DFT results

Compound & Symmetry & Case & Theory & Remark & Result & experiment \\
\hline
β-Ga₂O₃ & C2/m & structure from r2SCAN relaxation & DFT-HSE06 & on the structure from r²SCAN, of the electrons alone, at long wavelengths & refractive index 1.89; birefringence 0.0363 & refractive index 1.95 (β, at 589 nm) \\
Ba₄Cu₃Ge₂₀ & Pm3̄n & - & revTPSS & - & formation energy -0.33 eV per atom & - \\
K₃Ta₂AsSe₁₁ & Cc & - & DFT-r2SCAN & - & formation energy -0.85 eV per atom & - \\
H-form P₄O₁₀ & - & - & B3LYP & - & formation energy -2.03 eV per atom & formation enthalpy -2984 kJ/mol (hexagonal, 298 K) \\
CdCl2-type CoCl₂ & - & - & rev-vdW-DF2 & in its own antiferromagnetic order & magnetic moment 0.00 μB per atom & - \\
LiCa₃OsO₆ & R3̄c & - & r2SCAN+D4 & - & lattice constant a 9.230 Å; lattice constant c 10.720 Å & a = 9.274, c = 10.78 Å (290 K, diffraction) \\
wurtzite AlN & P63mc & - & DFT-r2SCAN & - & bulk modulus 210 GPa & bulk modulus 220 GPa (wurtzite) \\
3C-SiC & - & - & RPBE & of the electrons alone, at long wavelengths & refractive index 2.65; birefringence 0.000 & refractive index 2.65 (cubic, at 589 nm); SiC (α (4H or 6H)): size of the birefringence 0.043 (single crystal, at 589 nm) \\
CrC₆O₆ & Pnma & - & DFT-PBE & - & volume 19.6 Å³ per atom & volume 15.90 Å³/atom (diffraction) \\
PdH & Fm3̄m & - & r2SCAN+D3 & - & bulk modulus 196 GPa & bulk modulus 130 GPa (298 K, DAC XRD compression) \\
BN & F4̄3m & - & PBE0 & of the electrons alone, at long wavelengths & refractive index 2.09; birefringence 0.000 & refractive index 2.117 (zincblende, nominally at 540-590 nm); BN (hexagonal layered (hBN), P63/mmc): size of the birefringence 0.9 (single crystal, at 250 nm, optically negative, imaging spectroscopic ellipsometry) \\
rock-salt RbBr & Fm3̄m & - & vdW-DF3-opt2 & - & volume 39.9 Å³ per atom & volume 40.65 Å³/atom (diffraction) \\
Nb₂SnC MAX phase & - & - & vdW-DF2 & - & isotropic shear modulus 57.4 GPa; isotropic Young's modulus 149 GPa; isotropic Poisson's ratio 0.295; elastic constant C11 178 GPa; elastic constant C12 60.2 GPa; elastic constant C13 109 GPa & Young's modulus 216 GPa \\
CeOs4P12 & Im-3 & - & BEEF-vdW & - & spin moment of Ce 0.00 μB & - \\
L12 PdAu₃ & Pm3̄m & - & r2SCAN+D4 & - & volume 16.6 Å³ per atom & - \\
CsYCdSe₃ & Cmcm & at the r2SCAN+rVV10 geometry & HISS & - & theoretical band gap 3.54 eV & optical gap 2.54 eV (for light along the 11.1 Å axis, at an unstated temperature, by optical absorption, on a single crystal) \\
cubic perovskite BaZrO₃ & - & - & PET-OMat (a learned potential that was trained on PBE), at its own relaxed structure and not DFT's & - & volume 15.2 Å³ per atom & volume 14.73 Å³/atom (diffraction) \\
BaZnOS & Cmcm & - & HSEsol & - & volume 18.9 Å³ per atom & volume 19.47 Å³/atom (240 K, diffraction) \\
CaB₆ & Pm3̄m & - & B3LYP & - & lattice constant a 4.145 Å & a = 4.15 Å (CaB6 type (D21)) \\
W5B21 & P63/m & - & PBEsol, Reuss's bound at 300 K, on the crystal relaxed again in that & - & bulk modulus 284 GPa & - \\
PtSe₂ & P3̄m1 & - & MS2 & - & formation energy -0.38 eV per atom & - \\
SeCl4 & C2/c & - & HSE06+D3 & - & theoretical band gap 3.87 eV & - \\
Na₂SrGeS₄ & R3c & - & DFT-r2SCAN & - & volume 23.5 Å³ per atom & volume 23.15 Å³/atom (296 K, diffraction) \\
magnesite (MgCO₃) & - & - & revPBE+D3 & - & formation energy -2.01 eV per atom & formation enthalpy -1095.8 kJ/mol (magnesite, 298.15 K) \\
C15 NbCo₂ & - & - & vdW-DF3-opt2 & - & volume 12.4 Å³ per atom & volume 12.95 Å³/atom (diffraction) \\
LiNiPO4 & Pnma & - & r2SCAN+D4 & - & volume 9.6 Å³ per atom & volume 9.81 Å³/atom (diffraction) \\
Mg₂Pb & Fm3̄m & - & DFT-PBEsol & - & formation energy -0.09 eV per atom & formation enthalpy -52.72 kJ/mol \\
CrCl₂ & Pnnm & - & r2SCAN+D4 & - & volume 22.4 Å³ per atom & volume 23.00 Å³/atom (diffraction) \\
Sr₂AlNbO₆ & Fm3̄m & - & r2SCAN0 & - & theoretical least direct gap 5.73 eV & - \\
α-CuN₃ & - & - & DFT (LDA) & - & electronic permittivity 8.85 & - \\
spinel ZnSc₂S₄ & - & - & HSEsol & - & theoretical band gap 1.43 eV & band gap 2.07 eV (powder, diffuse reflectance) \\
BaCoF₄ & Cmc2₁ & - & HSE06+D3 & - & theoretical least direct gap 5.13 eV & - \\